DFT results

r²SCAN predicts that Y2IrSi (#38) (remark: without LO-TO splitting) has a top zone-centre optical mode of 327 cm⁻¹.

GGA-PBEsol gives lithium niobite (LiNbO2) (biaxially strained by +1% in the (10-10) plane) a static dielectric constant of 16.

r²SCAN gives Hf3Zn (#221) a cell volume per atom of 20 A^3/atom.

GGA-PBEsol predicts that La10CuAu (#139) has an incompressibility of 32 GPa.

HISS gives RhTeS2 (#12) a transverse wave speed c_T in a polycrystalline solid of 1.607 km/s and a Debye temperature from elastic constants of 198.0 K.

r²SCAN gives HfTi2SiO8 (#44) a harmonic mean of the directional hole effective masses of 1.814 m_0.

r²SCAN gives PdInBi (#186) a mass density of 9.742 g/cc, an average nearest-neighbor distance of 2.766 Å, a unit-cell edge length a of 4.504 Å, a c-axis length of 8.350 Å and an average distance from the Pd site to its 7 nearest neighbors of 2.826 Å.

PET-OMAD-S (machine-learned potential) predicts that ZnInAl (#129) (remark: without LO-TO splitting) has a top zone-centre optical mode of 279 cm⁻¹.

MN15-L gives MgCd2Zn3O6 (#156) a conduction-band effective mass of 0.14 m_0.

r²SCAN gives AuAg3 (#139) (biaxially strained by -1% in the (001) plane) a strain perpendicular to the (001) plane of 1.421 %.

r2SCAN+rVV10 predicts that Mo4Se3 (#166) has a formation enthalpy of 0.1 eV/atom.

Stillinger-Weber (force field) gives Zn4Se3Te (I-42m) a single-crystal elastic constant C44 of 38.90 GPa, a Poisson's ratio (Hill) of 0.302, a polycrystalline longitudinal elastic wave velocity v_l of 4.660 km/s, a transverse wave speed c_T in a polycrystalline solid of 2.483 km/s and a Debye temperature from elastic constants of 285.1 K.

DFT-LDA predicts that K5AgO2Po (P4/mmm) has a lowest Γ-point phonon frequency excluding acoustic modes (imaginary reported as negative) of 59.50 cm⁻¹.

SevenNet-l3i5+D3(BJ) (machine-learned potential) predicts that AsPO2F6 (#2) has a lowest Γ-point phonon frequency excluding acoustic modes (imaginary reported as negative) of 33.24 cm⁻¹.

HSE gives MgHfPtZn (F-43m) (+1.5% biaxial strain in the (001) plane, other dimensions held) a lowest Γ-point phonon frequency excluding acoustic modes (imaginary reported as negative) of 82.61 cm⁻¹.

HSE gives Ag3Sb (#59) (+2.25% (010) biaxial strain, out-of-plane dimension fixed) a computed energy gap of 0.0 eV. Experiment gives unstrained Ag3Sb (phase not stated) a band gap of 0 eV (metallic, no gap).

AM05 predicts that Mg2AuZn3 (#166) has a formation enthalpy of -0.3 eV/atom.

r²SCAN predicts that In6GaAs3Sb4 (#8) (at p = 4 GPa) has a cell volume per atom of 29 A^3/atom.

PBEsol+DMFT gives NbWO4 (Pm) a max. long-lived d moment (PM state) of 0.115 μB, a largest instantaneous d-shell magnetic moment of 1.494 μB and an effective mass enhancement of 1.064.

GGA-PBEsol predicts that Rb4Br3I (#65) has a static dielectric constant of 6.

r2SCAN+D3(BJ) predicts that LiI (P-3m1) has a cell volume per atom of 32 A^3/atom. As measured, LiI (Fm-3m) has a volume of 27.00 Å³/atom (diffraction).

MACE-MPA-0 (machine-learned potential) gives AuSi2P3 (#44) a lowest Γ-point phonon frequency excluding acoustic modes (imaginary reported as negative) of 71.74 cm⁻¹.

PBEsol+SOC predicts that Fe2CoSn3 (#65) has a largest magnitude of the atomic orbital moment μ_L of 0.086 μB.

r²SCAN gives KGaSnS4 (I-4) a conduction-band effective mass of 0.51 m_0.